Calculated properties

La4Sc (space group R-3m, no. 166) (at 2 GPa) was studied in HISS, where its calculated E_gap equals 0.00 eV.
Within PET-OMat-S+D3(BJ) (machine-learned potential), NbTe2Br2 (space group P-1) (+4.5% biaxial strain in the (001) plane) (remark: without LO-TO splitting) is found to have a highest-frequency Γ mode without LO–TO splitting of 249 cm-1.
Within WC, Hf2VCN2 (space group Imm2, no. 44) (remark: not the ground state; doubtful) is found to have a DOS within ~0.2 eV of EF of 0.482 states/eV per atom.
Within PBEsol, Hf3In2Al (space group P4/mmm) is found to have a mean atomic volume of 20.0 Å³ per atom.
Within HSE06, AuAsTe4 (space group C2/m) (-0.75% uniaxial strain along [100]) is found to have a mean atomic volume of 26.4 Å³ per atom.
Au3NbSeTe3 (space group R3m, no. 160) was studied in PBEsol, where its Debye temperature from elastic wave velocities equals 161.7 K.
LiLa2NbO6 (space group R3) was studied in MACE-MPA-0 (machine-learned potential), where its bulk modulus K equals 58 GPa.
Zn3TeS2 (space group I212121, no. 24) (+3% biaxial strain in the (001) plane) was studied in LDA, where its mean atomic volume equals 20.0 Å³ per atom.
Within PET-OMAD-S (machine-learned potential), Sr6SnO8 (space group Fm-3m) is found to have a lowest zone-center optical phonon frequency (negative if imaginary) of 70.61 cm-1, an average lattice thermal conductivity at 300 K of 4.605 W m⁻¹ K⁻¹ and a direction-averaged lattice contribution to the thermal conductivity at 300 K with every element isotopically pure of 4.621 W m⁻¹ K⁻¹.
In the lab, CuSbS2 (Pnma) at ambient pressure shows a smallest direct gap of 1.45 eV (powder, diffuse reflectance). Within sX-LDA, chalcostibite CuSbS2 (space group Pnma) (at 8 GPa) is found to have a calculated lowest direct bandgap of 1.833 eV.
Within CHGNet 0.3.0 (machine-learned potential), La2Pd2O5 (space group P42/m, no. 84) (+4.5% shear strain between [001] and [110]) is found to have an elastic strain energy of 1.255 meV per atom and a shearing stress (τ) of 0.688 GPa.
MnFe2Si (space group Fm-3m, no. 225) was studied in PBEsol+DMFT, where its largest persistent d-electron local moment in the paramagnet equals 2.662 Bohr magnetons and its maximum instantaneous local moment of a d shell equals 3.007 Bohr magnetons.
Sc4Au6CuAg (space group I4mm) was studied in PBEsol, where its DOS within ~0.4 eV of EF equals 0.350 states/eV per atom, its shear modulus (VRH average) equals 48.69 GPa, its E_Hill equals 129.9 GPa, its highest phonon frequency at q = 0 for the cell used in the calculation equals 247.3 cm-1, its mixing energy relative to Sc2Au3Ag and Sc2Au3Cu in the P4mm structure equals 5.248 meV per atom and its ν_VRH equals 0.335.
VRuAgZn (space group F-43m) was studied in r2SCAN, where its calculated E_gap equals 0.00 eV.
Within r2SCAN, half-Heusler TiIrAs (space group F-43m, no. 216) (at 8 GPa) is found to have a calculated lowest direct bandgap of 1.458 eV.
Ga5Al3TeSe7 (space group P3m1, no. 156) (-0.75% biaxial strain in the (0001) plane) was studied in HSE06+D3(BJ), where its mean atomic volume equals 24.0 Å³ per atom.
Within r2SCAN, Ca4P2ClBr (space group P2/m, no. 10) is found to have a hole effective mass (harmonic mean over directions) of 0.788 m_e.
BeHg3S2Se2 (space group Fmm2, no. 42) was studied in PBEsol, where its calculated E_gap equals 0.16 eV.
Ba2LaRuO6 (space group P-1, no. 2) (at 16 GPa) was studied in B3PW91 (remark: not the ground state), where its calculated E_gap equals 2.25 eV.
DyPtSi3 (space group I4mm) was studied in LDA+U, where its magnetization M equals 0.87 Bohr magnetons per atom.
Na2In2OSe3 (space group C2, no. 5) was studied in MACE-MPA-0+D3(BJ) (machine-learned potential), where its lowest zone-center optical phonon frequency (negative if imaginary) equals 54.33 cm-1.
ordered BaS0.25Se0.75 (space group Cmmm, no. 65) was studied in r2SCAN-L (remark: doubtful), where its average electron effective mass equals 0.44 m_e.
Ba3CuN2O (space group P4/mmm, no. 123) was studied in PBEsol, where its lowest zone-center optical phonon frequency (negative if imaginary) equals 61.69 cm-1.
TaCuAl (space group Imma) was studied in r2SCAN (remark: without LO-TO splitting), where its highest-frequency Γ mode without LO–TO splitting equals 517 cm-1.
Within mBJ, Cs3RbAu4 (space group Pm-3m) is found to have a calculated E_gap of 2.36 eV.
CoAl4 (space group I4/mmm) (+2.25% shear strain between [110] and [001]) was studied in PBEsol, where its electron-phonon resistivity at 300 K equals 8.5 micro-ohm cm.
Within HISS, Cd3Ag (space group Cmmm, no. 65) is found to have a mean atomic volume of 20.1 Å³ per atom.
Within rVV10, Ag2Ga2S3Te (space group P3m1, no. 156) is found to have an E_f of -0.13 eV atom⁻¹.
InSbO4 (space group P21/c) was studied in PBEsol (remark: doubtful), where its average high-frequency dielectric constant equals 4.795 and its n∞ (orientational average) equals 2.190.
Ba2CrSbO6 (space group Fm-3m, no. 225) was studied in PBEsol, where its shear modulus (VRH average) equals 104.0 GPa, its E_Hill equals 256.4 GPa, its highest spin magnetic moment among all atomic sites equals 2.486 Bohr magnetons, its ν_VRH equals 0.232, its polycrystalline P-wave velocity equals 6.524 km s⁻¹ and its polycrystalline transverse sound velocity equals 3.852 km s⁻¹.
Hf5Pt3 (space group P-4m2, no. 115) was studied in HSE06, where its calculated E_gap equals 0.00 eV.
Within TPSS, HfIn3N4 (space group Pm-3m, no. 221) (+1.6% biaxial strain in the (110) plane) is found to have a mean atomic volume of 13.1 Å³ per atom.